First-principles data

Within LDA, AlAs3GaIn (space group Pmm2) is found to have an E_f of -0.33 eV/atom.

Within PET-OMat-S (machine-learned potential), Al7As3P3Sb (space group P1) is found to have an E_f of -0.48 eV/atom.

LiAg3Mg2C4O12 (space group P1) was studied in SevenNet-l3i5 (machine-learned potential), where its E_f equals -1.48 eV/atom.

S2TiZr (space group P4mm) was studied in LDA (remark: doubtful: it includes the strain energy of another functional's geometry), where its E_f equals -1.65 eV/atom.

Au2Br5IRb2 (space group P1) was studied in PW91 (remark: doubtful: it includes the strain energy of another functional's geometry), where its E_f equals -0.93 eV/atom.

HfO6PbSrTi (space group Pmmm) was studied in r²SCAN+rVV10, where its E_f equals -3.13 eV/atom.

Within LDA, AlGaO6Sc2 (space group R3) (remark: doubtful: it includes the strain energy of another functional's geometry) is found to have an E_f of -3.40 eV/atom.

Within MACE-MPA-0 (machine-learned potential), AsO6PbSb (space group P312) is found to have an E_f of -1.52 eV/atom.

Within PET-MAD-S 1.6 (machine-learned potential), C2SiTa (space group R3m) is found to have an E_f of -0.06 eV/atom.

Al3InN6Y2 (space group C2/m) was studied in PBEsol, where its E_f equals -1.12 eV/atom.

Ge3O8Si (space group C2) was studied in PBE+D3 (remark: doubtful: it includes the strain energy of another functional's geometry), where its E_f equals -1.91 eV/atom.

Within PBEsol, Al4TaTi (space group Amm2) is found to have an E_f of -0.34 eV/atom.

O4Sn3 (space group P4_2/mbc) was studied in MACE-MPA-0 (machine-learned potential), where its E_f equals -1.60 eV/atom.

Br9Cs3Sb2 (space group P-3m1) was studied in MACE-MPA-0 (machine-learned potential), where its E_f equals -1.37 eV/atom.

Within PBEsol+D3(BJ), a sheet of Ge2CO2 (space group I-4m2) (1 layer) (remark: doubtful: it includes the strain energy of another functional's geometry) is found to have an E_f of -0.63 eV/atom.

Within PBE+D3(BJ), WSSe (space group R3m) is found to have an E_f of -0.76 eV/atom.

PbSn2O3 (space group P21/m) was studied in PBE+D3(BJ) (remark: doubtful: it includes the strain energy of another functional's geometry), where its E_f equals -1.28 eV/atom.

Measurements on NaTaO3 (orthorhombic perovskite, Pnma) find a formation enthalpy of -1378 kJ/mol, or -2.856 eV/atom (powder, 298 K, oxide melt solution calorimetry with thermochemical cycle). Within PBE, NaTaO3 (space group R3c) is found to have an E_f of -2.65 eV/atom.

Ba2O12PbSnSr2Zr2 (space group P-4m2) was studied in MACE-MPA-0 (machine-learned potential), where its E_f equals -2.72 eV/atom.

Within PBEsol, WAs2 (space group C2/m) is found to have an E_f of -0.12 eV/atom.

As5Ga3In3P (space group Pmm2) was studied in LDA, where its E_f equals -0.25 eV/atom.

Within PBE+D3(BJ), Mg2Ge2AsP3 (space group C2) (remark: doubtful: it includes the strain energy of another functional's geometry) is found to have an E_f of -0.27 eV/atom.

As3Ga4P (space group Cm) was studied in PBEsol, where its E_f equals -0.32 eV/atom.

Au3Cu5Sn8 (space group P2/m) was studied in PBEsol, where its E_f equals -0.13 eV/atom.